First-principles data

InGaAlAs3 (P1), neutral In-on-As antisite (site 3 of 6), 24-atom cell, from the pure elements by DFT (PBEsol) (remark: doubtful) -> formation energy 1.88 eV
monoclinic indium(II) selenide, nanosheet, 1L nanosheet by PBE+D3 -> electron affinity 3.68 eV; vs expt.: InSe (layered, R3m): electron affinity 4.45 eV (few layers)
1T-stannic selenide, nanosheet, 2L by RPBE+D3 -> electron affinity 5.34 eV; vs expt.: SnSe2 (P-3m1): electron affinity 5.18 eV (n-type)
Na2Li4CdCl8 (I4/mmm, no. 139) by DFT (PBE) (remark: doubtful) -> hole mass (harmonic mean over directions) 1.794 m_e
TaWMo2Se8 (P-6m2), neutral Mo vacancy, 36-atom cell by DFT-LDA -> density of states within about 0.4 eV of the Fermi level 0.464 states/eV per atom
Ta2W2Mo (I4mm, no. 107), Nb_Ta defect (next to 4 Mo, 5 Ta and 5 W), +3% equibiaxial strain parallel to (001), Nb doping level 10% by DFT (PBE) -> lattice constant a 3.319 Å, lattice constant c 15.79 Å, mean distance from the doped site to its 14 nearest neighbours 3.021 Å, change in volume per atom 0.029 %
Cs2SiF6 (cesium silicofluoride) (Fm-3m, no. 225), (110) surface, 6.3 Å thin film by DFT (PBEsol) -> ionization energy 7.73 eV
perovskite barium zirconium trisulfide (Pnma, no. 62), V_S^{0} defect (next to 1 Zr), 40-atom host supercell, chemical potentials taken from the elemental phases by PET-OMat-S (machine-learned potential) -> formation energy 2.91 eV
CsI (caesium iodide) (Fm-3m, no. 225), (001) surface, 11.7 Å thin film by DFT-LDA -> surface energy 0.11 J/m²
W2Mo2STe7 (Pm, no. 6) by PBE+D3(BJ) -> density of states within about 0.4 eV of the Fermi level 0.346 states/eV per atom
Ti3O2(10-11) surface (R-3c, no. 167), 8.4 Å thin film by r2SCAN meta-GGA -> density of states within about 0.2 eV of the Fermi level 0.573 states/eV per atom
In3GaP3As (Cm, no. 8), Cd_In defect (site 2 of 3), site fraction 1/12 by r2SCAN meta-GGA -> lattice constant a 15.32 Å, lattice constant b 4.116 Å, lattice constant c 7.132 Å, mean distance from the doped site to its 4 nearest neighbours 2.553 Å, change in volume per atom -0.179 %
Co2FeAl (Fm-3m, no. 225) by WC -> mean Fermi velocity 6.296 10⁵ m/s, largest spin moment on one atom 2.693 μB; vs expt.: CoFe0.5Al0.5 (Pm-3m): ordered moment 2.68 μB (film, 10 nm, for Fe, 300 K, XMCD sum rules)
orthorhombic platinum monosilicide by PET-OMAD-S (machine-learned potential) -> formation energy -0.74 eV per atom; vs expt.: formation enthalpy -120 kJ/mol (298.15 K)
Al4P2AsSb(010) surface (Cm, no. 8), 6.1 Å thin film by DFT (PBE) -> mean distance to the nearest neighbour 2.412 Å, distance between the film's outermost nuclei 4.946 Å, shortest distance between two atoms 2.332 Å
Hf2Ti2CN3 (R3m), Zr substituting for Hf (next to 6 N), 12.5% Zr by DFT (PBE) -> density of states within about 0.4 eV of the Fermi level 0.336 states/eV per atom